DFT results

According to r²SCAN, InAl5As4P2 in P3m1 (remark: without LO-TO splitting) has an ω_max(Γ) of 451 cm⁻¹.
According to PBEsol, rock-salt ScSe in Fm-3m (+0.75% biaxial strain in the (110) plane) (remark: without LO-TO splitting) has an ω_max(Γ) of 246 cm⁻¹.
In the lab, unstrained TiO2 (rutile, P42/mnm) shows a highest zone-centre phonon of 826 cm⁻¹ (Raman). At the PBEsol level, TiO2 in Pna21 (+1% uniaxial strain along [010]) (remark: without LO-TO splitting) shows an ω_max(Γ) of 994 cm⁻¹.
According to r²SCAN, SrZrP2O8 in C2/m (keeping the BaZrP2O8 lattice) (remark: without LO-TO splitting) has an ω_max(Γ) of 1179 cm⁻¹.
At the PBEsol level, Na2TaBiO6 in R3 (remark: without LO-TO splitting) shows an ω_max(Γ) of 802 cm⁻¹.
According to PBEsol, HfPdAgSn in F-43m (keeping the HfPdAgAl lattice) (remark: without LO-TO splitting) has an ω_max(Γ) of 167 cm⁻¹.
According to PBEsol, TiAuIn in F-43m (remark: without LO-TO splitting) has an ω_max(Γ) of 199 cm⁻¹.
According to LDA, TiMoS4 in R3m (remark: without LO-TO splitting) has an ω_max(Γ) of 447 cm⁻¹.